Formula, Space group, Case, expt., Functional, Result
Sc₅Ru₃, P6₃/mcm, -, -, DFT (PBEsol), mass density 6.00 g cm⁻³; signed distance to the hull of all other phases (positive above) 72 meV per atom; DOS(EF) 0.72 per eV per atom
Sc₁₆GaGe₇Se₃₂, P4̄3m, -, -, HSEsol, enthalpy of formation -1.40 eV atom⁻¹
Y5SnTe5, C2/m, interstitial H, -, r2SCAN+rVV10, binding energy Eb of one inserted H atom -0.41 eV; change in cell volume induced by one extra hydrogen atom 6.1 Å^3; change in total magnetic moment of the cell on adding one H atom 0.00 μ_B
Y4Co4Ga, C2/m, compare: mixture, -, LDA against the same mixture relaxed again, LDA energy relative to the mixture of competing phases -45 meV per atom
CaNbN₂, R3̄m, -, -, DFT (r2SCAN), mass density 5.53 g cm⁻³; signed distance to the hull of all other phases (positive above) 19 meV per atom; cohesive energy 5.90 eV atom⁻¹; DOS(EF) 0.41 per eV per atom
ε-Cu3Sn, Pmmn, -, "shear modulus = 46.7 GPa (ultrasonic pulse-echo), Young's modulus = 123.2 GPa (ultrasonic pulse-echo)", DFT (r2SCAN), shear modulus μ 46 GPa; tensile modulus 122 GPa
Cu₂SnTe₃, Imm2, (100) face, -, r2SCAN+rVV10, workfunction 5.12 eV
NbMoN₂, Pmmn, -, -, DFT (r2SCAN), bulk modulus 347 GPa
PrCoSbH, P4/nmm, (101) face, -, DFT (r2SCAN), surface energy 1.03 J m⁻²
BaLa2Te4, Pnma, (001) surface, -, DFT (r2SCAN), ionisation energy 5.54 eV
ScZn11Al, C2/m, -, -, DFT (r2SCAN), enthalpy of formation -0.15 eV atom⁻¹
TlInSe, P31m, -, -, r2SCAN+rVV10, net magnetization 0.00 μ_B/atom
Bi2Ru2O7, Fd-3m, -, -, DFT (r2SCAN), shear modulus μ 87 GPa; tensile modulus 226 GPa
CuMg2GaS4, I-42m, (110) surface, -, r2SCAN+rVV10, surface energy 0.73 J m⁻²
BaMn₂Fe₄O₁₁, P6₃/mmc, -, -, r2SCAN+U, bulk modulus 194 GPa
Ti₃SiN₂, P6₃/mmc, (101̄0) face, -, DFT (r2SCAN), workfunction 3.35 eV